SmAsTe (Pnma, No. 62) was studied in HSE06+D3 (remark: 4f moments left out), where its total magnetic moment per atom equals 0.0 μB/atom. ruthenium chromium germanide (Ru2CrGe) (Fm-3m, No. 225) was studied in r²SCAN, where its ΔEf equals -0.3 eV atom⁻¹. Within HSEsol, thallium cadmium zinc chloride (Tl24CdZn7Cl40) (I-4m2, No. 119) is found to have a total magnetic moment per atom of 0.0 μB/atom. Within r²SCAN, Ba2ZnO3 (C2/c) is found to have a degree of elongation of the equilibrium particle shape of 1.21, a flatness of the minimum-surface-energy crystal shape of 1.007, a Wulff area fraction of the main facet family of 21 %, a mean surface energy of the equilibrium morphology of 0.71 J/m2, a formation energy E_f of 5 nm NPs of -2.356 eV atom⁻¹ and a sphericity (Wulff construction) of 0.92. A (331)-oriented surface of Fe-Co-Ga compound Fe2CoGa (F-43m, No. 216) was studied in r²SCAN, where its surface energy γ equals 2.1 J/m2. Within r²SCAN, a (010)-oriented surface of strontium calcium titanium oxide (SrCaTi2O6) (Pmc21, No. 26) is found to have an IP of 6.2 eV. bismuth indium telluride (BiIn3Te2) (I4/mmm, No. 139) was studied in r2SCAN+rVV10, where its G-modulus equals 23 GPa and its Young's modulus E equals 60 GPa. Li24Nb7PO32 (R3m, No. 160) was studied in HSE06, where its V/N equals 9 Å³ per atom. BaWTeO5F2 (P21/c) was studied in r2SCAN+rVV10, where its V/N equals 15 Å³ per atom. Experiment gives it a volume of 15.17 Å³/atom (293 K, diffraction). Within HSE06, LiZnN (lithium zinc nitride) (F-43m, No. 216) is found to have a V/N of 10 Å³ per atom. Measurements on it find a volume of 9.67 Å³/atom (diffraction). Within HSE06, as a correction to r2SCAN+U+rVV10, a (0001)-oriented surface of Hg2NiTeO6 (R-3, No. 148) (remark: about 1.0 eV more on a face of like energy) is found to have an IP (HSE06) of 6.84 eV and a hybrid-functional (HSE06) electron affinity at the most stable facet of 4.97 eV. Within r²SCAN, H-type lanthanum disilicate is found to have an electronic dielectric permittivity εel (r2SCAN meta-GGA) of 3.46.